Ta5Zn [P-62m] by OFR2 → calculated bandgap 0.00 eV
cubic Li2TiF6 [No. 225] by vdW-DF2 → imaginary refractive index (193 nm) 0.564
orthorhombic TaW2MoSi8 [No. 65] by r2SCAN → intrinsic resistivity at 300 K 25.7 micro-ohm cm
rhombohedral Mg6SeTe5 [No. 146] by r²SCAN+D3(BJ) → calculated bandgap 2.96 eV
trigonal VTaP2 [No. 164] by HSE06 → calculated bandgap 0.00 eV
cubic RbTaF6 [No. 225], ε_[001] = +1%, uniaxial by PBEsol → ΔE vs. the undeformed cell 0.249 meV atom⁻¹, applied uniaxial stress (σ > 0 for tension) 0.294 GPa
tetragonal Ga3PSb2 [No. 119] by MACE-MPA-0 (machine-learned potential) → highest phonon frequency at q = 0 for the cell used in the calculation 314.1 1/cm
rhombohedral Hg5SeTe4 [No. 160] by r²SCAN+D3(BJ)-ATM → V/N 33.8 Å3/atom
B-V2O5 [No. 15], biaxially strained by +4.5% in the (010) plane by LDA → calculated minimum direct band gap 1.511 eV; vs lab value: unstrained V2O5 (Pmmn): smallest direct gap 2.3 eV (powder, diffuse reflectance)
tetragonal Cs2RbKS2 [No. 115] by SCAN+rVV10 → effective mass of electrons 0.36 m_e
monoclinic Sr3Ca3GeO8 [No. 12], biaxially strained by -3% in the (001) plane by r2SCAN → ΔE vs. the undeformed cell 22.71 meV atom⁻¹, mean in-plane normal stress in the tension-positive convention -8.476 GPa
tetragonal Rb2TeF4Br2 [No. 139] by vdW-DF3-opt2 → elastic stiffness c13 12.56 GPa, elastic stiffness c33 37.13 GPa, elastic stiffness c44 1.28 GPa, νH 0.404, longitudinal wave speed cL in a polycrystal 2.439 km s⁻¹, transverse sound velocity vt of the polycrystalline aggregate 0.977 km s⁻¹
tetragonal Mg2ScSn [No. 123], under 4 GPa by r2SCAN → lowest optical phonon frequency at Γ (imaginary shown as negative) 156.0 1/cm
monoclinic InAl2Se3 [No. 12], lattice fixed to that of InAl2Te3 by LDA → calculated bandgap 0.96 eV
monoclinic InGaB4N6 [No. 8] by PET-OMat-S (machine-learned potential) → lowest optical phonon frequency at Γ (imaginary shown as negative) 43.54 1/cm
orthorhombic Rb3CuI2 [No. 71], biaxially strained by +1.5% in the (001) plane by r2SCAN → lowest optical phonon frequency at Γ (imaginary shown as negative) 35.81 1/cm